DFT results

PBE0 predicts that half-Heusler hafnium nickel stannide [F-43m, #216] has a mean atomic volume of 19 Å^3/atom. As measured, it has a volume of 18.77 Å³/atom (diffraction).
B3LYP predicts that B1 silver monobromide has a mean atomic volume of 27 Å^3/atom. When it is measured, the volume is 24.04 Å³/atom (diffraction).
r2SCANh predicts that NaMnF3 [Pnma] has a mean atomic volume of 12 Å^3/atom. Measurements on NaMnF3 (Pnma) find a volume of 12.76 Å³/atom (diffraction).
r2SCAN gives CdSiO3 (cadmium metasilicate) [P21/c, #14] a mean atomic volume of 13 Å^3/atom. Measurements on it find a volume of 12.62 Å³/atom (293 K, diffraction).
r2SCAN+D4 predicts that TeCl4 (tellurium(IV) chloride) [C2/c, #15] has a mean atomic volume of 30 Å^3/atom. Experiment gives it a volume of 29.59 Å³/atom (173 K, diffraction).
RPBE predicts that Be4B (tetraberyllium boride) [P4/nmm, #129] has a mean atomic volume of 8 Å^3/atom. Experiment gives Be4B (P4/nmm) a volume of 8.00 Å³/atom (diffraction).
LAK predicts that C15 YFe2 [Fd-3m, #227] has a mean atomic volume of 18 Å^3/atom.
PET-MAD (a learned potential that was trained on r2SCAN), at its own relaxed structure and not DFT's gives Pd2In3 [P-3m1, #164] a mean atomic volume of 20 Å^3/atom.
PBEsol gives Mg2Si (dimagnesium silicide) [Fm-3m, #225] a mean atomic volume of 21 Å^3/atom. Measurements on it find a volume of 21.34 Å³/atom (diffraction).
r2SCAN+rVV10 gives SrBi2O6 [P-31m, #162] a mean atomic volume of 16 Å^3/atom. Experiment gives it a volume of 15.77 Å³/atom (diffraction).
B3LYP gives MnPd [Pm-3m, #221] a mean atomic volume of 16 Å^3/atom. When it is measured, the volume is 15.63 Å³/atom (diffraction).
r2SCAN+rVV10 predicts that Na3Si17 [Fd-3m, #227] has a mean atomic volume of 20 Å^3/atom.
r2SCANh predicts that α-potassium ytterbium double tungstate has a mean atomic volume of 13 Å^3/atom.
r2SCAN0 gives Bi2Ga4O9 [Pbam] a mean atomic volume of 13 Å^3/atom. In the lab, it shows a volume of 12.96 Å³/atom (diffraction).
PET-MAD (a learned potential that was trained on r2SCAN), at its own relaxed structure and not DFT's gives TaCl3 [C2/m] a mean atomic volume of 24 Å^3/atom. As measured, TaCl3 (Fd-3m) has a volume of 41.17 Å³/atom (diffraction).
PBEsol, at 300 K with vibrations, on the crystal relaxed again in that gives cubic Laves phase lanthanum dialuminide a mean atomic volume of 22 Å^3/atom.